Computed values

CuV2O6 (space group I4122) by the learned potential PET-OMATPES, at its own relaxed structure and not DFT's → MLIP equilibrium volume V_0 33.73 Å³ per atom, energy of formation from structural optimisation using only a machine-learning force field -1.960 eV atom⁻¹, E_hull (ML potential only, no DFT relaxation) 103 meV atom⁻¹
GdLu₂ScAl₄ (space group P4/mmm, no. 123) by DFT (r2SCAN) → modulus of rigidity (G) 40 GPa, E 101 GPa
GeVO₃ (space group R3c, no. 161) by r2SCAN+U → formation enthalpy -1.92 eV atom⁻¹
TaMoC (space group P3m1, no. 156), spin-paired calculation by DFT (r2SCAN) → volume 13.1 Å³ per atom
WReOs₂B₂ (space group P3m1, no. 156) by DFT (r2SCAN) → calculated band gap 0.00 eV
Cs₃Ag₃Sb₂ (space group R3̄m, no. 166) by hybrid DFT (HSE06) → calculated smallest direct band-gap energy E_g,dir 1.97 eV
AuGaSe₂ (space group Ibam, no. 72), orbitals: Au Ga Se by r2SCAN+rVV10 → calculated E_g (freestanding monolayer) 1.63 eV
La₂ZnN₂I₂ (space group I4̄m2, no. 119) by r2SCANh → calculated smallest direct band-gap energy E_g,dir 2.06 eV, density 5.93 g/cm3, energy above the convex hull of competing phases 50 meV atom⁻¹
Sb₂SeS₂ (space group P2₁, no. 4) by hybrid DFT (HSE06) → calculated band gap 1.86 eV; vs measured: Sb2SeS2 (alloy, Pnma): band gap = 1.42 eV (film, optical transmission)
KFe₃SiO₇ (space group P312, no. 149) by DFT (r2SCAN) → density 3.92 g/cm3, energy above the convex hull of competing phases 68 meV atom⁻¹, cohesive energy 5.30 eV atom⁻¹
Na₁₁O₄N (space group I4/m, no. 87) by DFT (r2SCAN) → density 2.47 g/cm3, energy above the convex hull of competing phases 121 meV atom⁻¹, cohesive energy 2.66 eV atom⁻¹
NiPdF4 (space group P-421m) by DFT (r2SCAN) → density 5.35 g/cm3, energy above the convex hull of competing phases 15 meV atom⁻¹, cohesive energy 3.86 eV atom⁻¹